Computed values

Al$_4$PtNiRu$_2$ (space group Cmmm)
functional: r²SCAN
average volume per atom: 13 Å³/atom

Cd$_2$PbCs$_2$Se$_4$ (space group C2/m)
functional: r²SCAN
average volume per atom: 34 Å³/atom

Mo$_3$W$_2$Nb (space group Cmmm)
functional: GGA-PBEsol
average volume per atom: 16 Å³/atom

In3GaN4 (space group I-42m)
functional: vdW-DF3-opt1
average volume per atom: 14 Å³/atom

Ti2NbC (space group C2/m)
functional: PET-OMat-S (machine-learned potential)
average volume per atom: 14 Å³/atom

YCuSTe (space group P21/c)
functional: HSE
average volume per atom: 22 Å³/atom

InPd$_4$Gd (space group F$\bar{4}$3m)
functional: SevenNet-0 (machine-learned potential)
average volume per atom: 19 Å³/atom

NiNbGe (space group I4/mmm)
functional: PET-OMat-S (machine-learned potential)
average volume per atom: 15 Å³/atom

CuLi$_5$O$_4$ (space group C2/m)
functional: r²SCAN
average volume per atom: 9 Å³/atom

ordered Ba$_{0.5}$Sr$_{0.5}$SbH (space group P1)
functional: r²SCAN
average volume per atom: 28 Å³/atom

NiAs-type TiSe
functional: GGA-PBEsol
average volume per atom: 16 Å³/atom
lab value: volume = 17.06 Å³/atom (diffraction)

V$_3$Ag$_2$S$_6$Te (space group P$\bar{6}$2m)
functional: GGA-PBEsol
average volume per atom: 17 Å³/atom
lab value: volume = 17.74 Å³/atom (293 K, diffraction)

YLa$_2$Sb$_3$O$_8$I$_2$ (space group I4mm)
functional: GGA-PBEsol
average volume per atom: 18 Å³/atom

Cu$_3$Hg$_4$Pt (space group Pmmm)
functional: GGA-PBEsol
average volume per atom: 16 Å³/atom

Zr$_2$PS$_2$ (space group R$\bar{3}$m)
functional: r²SCAN+D3(BJ)
average volume per atom: 21 Å³/atom

AlAg$_3$Mg$_4$ (space group P4/mmm)
functional: r²SCAN+rVV10
average volume per atom: 18 Å³/atom